According to r2SCAN, Ni3Sn2 (R-3m) has an electric field gradient V_zz at Ni of -2.97 ×10²¹ V/m², a Ni-site field-gradient asymmetry parameter of 0.03, a Ni NQCC (absolute value) of 11.6 MHz and a position of the highest-frequency peak in the nickel NQR spectrum of 5.81 MHz. According to r2SCAN, YZn₁₁ (I4₁/amd) has an electric field gradient V_zz at Y of -0.39 ×10²¹ V/m² and an Y-site field-gradient asymmetry parameter of 0.00. According to r2SCAN, Ga₂Pt₄Y₃ (C2/m) has a mean net atomic charge of Y from Bader analysis of 1.81 e, a mean net atomic charge of Pt from Bader analysis of -1.49 e and a mean net atomic charge of Ga from Bader analysis of 0.26 e. According to HSE06, C₈H₆Br₂CuN₂ (C2/m) has a computed band gap E_g of 2.7 eV. According to r2SCAN, Cu₅La₂Ni₅ (Pmmm) has a n(Cu 3d) per atom summed over filled states of 9.7 and a Cu 3d-band center vs. E_F (occupied states) of -3.31 eV. According to r2SCAN, Cr₂MoSi₆ (C222) has a C44 of 157 GPa, a C55 of 164 GPa and a C66 of 180 GPa. According to r2SCAN+rVV10, NiS2 (P21/c) has a S NQCC (absolute value) of 31.1 MHz and a position of the highest-frequency peak in the sulfur NQR spectrum of 16.1 MHz. According to r2SCAN, Ni₂Pt (Cmcm) has a shortest Ni–Ni bond length of 2.53 Å and a closest Ni–Pt contact distance of 2.54 Å. At the r2SCAN+U+rVV10 level, C2H18CoN2O12S2 (P-1) shows a volume of 8 Å³ per atom. In experiments on C2H18CoN2O12S2 (P-1), the volume is 8.62 Å³/atom (293 K, diffraction). According to r2SCAN, AlIr₃Y₂ (R3̄m) has a volume of 18 Å³ per atom. According to r2SCAN, C14 Al₂Hf has a shear elastic modulus of 101 GPa, a Young's modulus of elasticity of 240 GPa, a Poisson ratio (ν) of 0.19, a theoretical density of 7.53 g/cm^3, an inverse volume compressibility of 128 GPa and an elastic anisotropy index Aᵁ of 0.02. Experimentally, it has a density of 7.532 g/cm³ (X-ray). At the r2SCAN level, Pt₆SnTe₂ (I4mm) shows a C11 of 179 GPa, a C12 of 132 GPa, a C13 of 123 GPa, a C33 of 194 GPa, a C44 of 33.6 GPa and a C66 of 39.7 GPa. According to r2SCAN+rVV10, C6H6AgN3O5 (P-1) has a volume of 9 Å³ per atom. Measurements on it find a volume of 9.90 Å³/atom (173 K, diffraction). At the r2SCAN level, InLaPt₂ (P6₃/mmc) shows a g(E_F) of 0.49 per eV per atom. At the r2SCAN level, Ga₄NbV₂ (I4/mmm) shows a n(Ga 4p) per atom summed over filled states of 2.3 and a Ga 4p-band center vs. E_F (occupied states) of -3.90 eV. According to r2SCAN+rVV10, C₁₂H₁₃N₃S (P1̄) has an effective mass of holes at an angle of 3° to [011] of 6.0 m0 and a hole effective mass at 8° from the a* axis of 35 m0. According to r2SCAN + spin-orbit coupling, Br₆LiNaPb₂ (R3) has a VB spin splitting of 36 meV, a valence-band spin-splitting constant of 0.34 eV Å, a spin splitting of the conduction band of 250 meV and a conduction-band spin-splitting coefficient α of 1.1 eV Å. According to r2SCAN, NiPt₂Sc₃ (P4/mmm) has an imaginary part of the interband dielectric function at 3 eV of 5.6 and an imaginary part of the interband dielectric function at 5 eV of 15. At the r2SCAN level, Ag₅AuF₈ (I4̄) shows an average electron effective mass of 7.10 m0. At the r2SCAN level, CoIrSi (P4/nmm) shows an imaginary part of the interband dielectric function at 0.5 eV of 25, an imaginary part of the interband dielectric function at 0.75 eV of 26, an imaginary part of the interband dielectric function at 1 eV of 27, an imaginary part of the interband dielectric function at 1.25 eV of 24, an imaginary part of the interband dielectric function at 1.5 eV of 25 and an imaginary part of the interband dielectric function at 2 eV of 25. At the HSE06 level, Al₂GaLi₃O₆ (C2/m) shows a computed band gap E_g of 7.2 eV. At the r2SCAN level, Ir₃Sc₂Ti (Cmmm) shows a CIE L* of 74, a CIELAB a* (+ red, − green) of 4, a b* value of 3 and a chroma in the CIE L*a*b* colour space of 5. According to r2SCAN shifted to the HSE06 gap, Na2Tl3PuO6 (C2/m) has an index of refraction at 589 nm along a principal axis tilted 49° from a of 2.71, a refractive index at 589 nm for light polarized along b of 2.77 and a refractive index n for 589 nm light polarised at 33° to the c axis of 2.79. According to r2SCAN, BClEu₂N₂ (R3̄m) has an imaginary part of the interband dielectric function at 3 eV of 1.1 and an imaginary part of the interband dielectric function at 5 eV of 2.4. At the HSE06 level, Br₂I₄Rb₂Te (C2/m) shows a computed band gap E_g of 2.0 eV. According to r2SCAN, AgF₆Li₂Zn (P1) has an E(VB) − E(VB−1) in the spin channel of the valence-band maximum of 0.04 eV. According to r2SCAN, Au₂MgSr₆ (Immm) has a net magnetization of 0.0 Bohr magnetons per atom. At the r2SCAN level, Ga₃Ge₂RuZr₃ (P6̄2m) shows a real part ε_1 of the complex permittivity for 633 nm light of 5.8 and an imaginary part of the dielectric constant at a wavelength of 633 nm of 22. According to r2SCAN, MgHfZn6 (Amm2) has a shortest Zn–Zn bond length of 2.61 Å, a closest Hf–Zn contact distance of 2.77 Å and a closest Mg–Zn contact distance of 2.80 Å. At the r2SCAN level, HoFeSi (P4/nmm) shows an imaginary part of the interband dielectric function at 3 eV of 10 and an imaginary part of the interband dielectric function at 5 eV of 8.1. At the r2SCAN level, AlCuTi₂ (P4/mmm) shows a CIE L* of 75, a CIELAB a* (+ red, − green) of 0.00, a b* value of -1 and a chroma in the CIE L*a*b* colour space of 1. At the r2SCAN level, AuCa₂Ga₃ (Pmm2) shows a shortest Ga–Ga bond length of 2.55 Å, a closest Au–Ga contact distance of 2.58 Å, a closest Ca–Au contact distance of 3.16 Å and a closest Ca–Ga contact distance of 3.16 Å.